- Ni (Fm-3m), +1.5% biaxial strain in the (001) plane: SevenNet-0 (machine-learned potential) energy relative to the unstrained cell 3.222 meV/atom, mean in-plane stress, positive in tension 3.031 GPa
- GaSc3O6 (R3), +0.5% biaxial strain in the (0001) plane: DFT-r2SCAN computed smallest direct gap 4.936 eV
- FeSi-type RuSi: DFT-r2SCAN computed band gap 0.29 eV; vs experiment: band gap = 0.31 eV (activated resistivity)
- TiZr2TaSi4 (Pmm2): DFT-PBEsol volume 16.2 Å³/atom
- ordered Ta0.5Nb0.5Bi (C2): PET-OMat-S+D3(BJ) (machine-learned potential) lowest optical phonon at the zone centre (negative if imaginary) 36.04 cm⁻¹
- PbSnP2 (R3m): HSE06@PBE computed smallest direct gap 1.224 eV
- Fe2Al (Cmmm): DFT-PBEsol volume 11.8 Å³/atom
- ZrSi2 (I4/mmm): DFT-r2SCAN energy of formation -0.35 eV/atom; vs experiment: ZrSi2 (C49, Cmcm): formation enthalpy = -151 kJ/mol (298 K)
- Sc2InAl2N5 (R-3m), -1.2% biaxial strain in the (11-20) plane: PET-MAD-S 1.6 (machine-learned potential) volume 10.1 Å³/atom
- InGa2Al3N6 (Cm), -0.5% uniaxial strain along [001]: DFT-PBEsol volume 11.5 Å³/atom
- FeCo2Te4 (C2/m): DFT-PBE volume 19.8 Å³/atom
- Ta (Im-3m), +1% biaxial strain in the (001) plane: DFT-PBEsol volume 17.8 Å³/atom; vs experiment: unstrained Ta (Im-3m): volume = 18.01 Å³/atom (diffraction)
- HfWO5 (Pmc21): PET-OMat-S (machine-learned potential) shear modulus (Hill average) 30.06 GPa, Young's modulus (Hill average) 74.06 GPa, Poisson's ratio (Hill average) 0.232, longitudinal speed of sound in a polycrystal 3.820 km/s, transverse speed of sound in a polycrystal 2.257 km/s, elastic Debye temperature 285.2 K
- wurtzite CdTe (P63mc), started as Cmc21: DFT-PBE shear modulus (Hill average) 12.99 GPa, Young's modulus (Hill average) 34.68 GPa, elastic constant C11 53.37 GPa, elastic constant C12 28.33 GPa, elastic constant C13 22.38 GPa; vs experiment: CdTe (F-43m): shear modulus = 14.2 GPa; CdTe (zincblende, F-43m): Young's modulus = 37 GPa
- BiIr2NbS8 (Pmn21): PET-MAD-S 1.6+D3(BJ) (machine-learned potential) volume 20.5 Å³/atom
- hcp Nb (P63/mmc): DFT-PBEsol volume 18.0 Å³/atom; vs experiment: Nb (Im-3m): volume = 17.98 Å³/atom (diffraction)
- LiNiF3 (R-3): PBE+U energy of formation -2.68 eV/atom
- WS2 (P63/mmc): GW (G0W0 from LDA) computed band gap 1.25 eV; vs experiment: band gap = 1.4 eV (indirect, bulk)
- MoSSe (P3m1): PBE+D3(BJ) lattice constant a 3.211 Å, lattice constant c 24.83 Å, density 6.199 g/cm³, mean distance to the nearest neighbour 2.454 Å; vs experiment: MoSSe (P3m1): a = 3.25 Å (film, 1 layer, 13 K, STM height profile)
- HfSi4C5 (I-4m2): r2SCAN0 computed band gap 2.31 eV
- ZrNbO4 (P4/mmm), +2.4% uniaxial strain along [001], other dimensions held: DFT-PBEsol density of states within about 0.2 eV of the Fermi level 0.769 states/eV per atom
- Hf4Sn2CN (P-3m1): WC density of states within about 0.2 eV of the Fermi level 0.351 states/eV per atom
- Na3CrF7 (Cm): DFT-r2SCAN net moment 0.18 μB/atom
- BiSbSe3, sheet, +2.4% biaxial strain in its plane: DFT-PBEsol (remark: doubtful) hole mass (harmonic mean over directions) 0.945 m_e
- MgCu2-type BaPd2, +1.6% biaxial strain in the (001) plane: DFT-PBEsol (remark: doubtful) density of states within about 0.2 eV of the Fermi level 0.230 states/eV per atom
- GdYAs2 (R-3m): PET-OMat-S (machine-learned potential) lowest optical phonon at the zone centre (negative if imaginary) 104.1 cm⁻¹
- Ge2SSe, sheet, -1% biaxial strain in its plane: HSE06@PBE computed band gap 1.79 eV
- hexagonal ZnS, -1% biaxial strain in the (0001) plane: SevenNet-0 (machine-learned potential) volume 20.0 Å³/atom; vs experiment: unstrained ZnS (P63mc): volume = 19.81 Å³/atom (diffraction)
- PdF2 (P42/mnm), on the lattice of NiF2: DFT-PBEsol computed band gap 0.00 eV
- galena (PbS): DFT (LDA) (remark: without LO-TO splitting) top optical phonon 83 cm-1; vs experiment: highest zone-centre phonon = 65.04 cm⁻¹ (300 K, zone-centre TO phonon)
- In2Ga3Al3N8 (Pm), Pm order with 53% unlike pairs: PET-OMat-S (machine-learned potential) volume 12.3 Å³/atom
- cubic BaF2 (Fm-3m), +1.6% uniaxial strain along [111]: DFT (LDA) mean electronic relative permittivity 2.367; vs experiment: unstrained BaF2 (Fm-3m): electronic permittivity = 2.1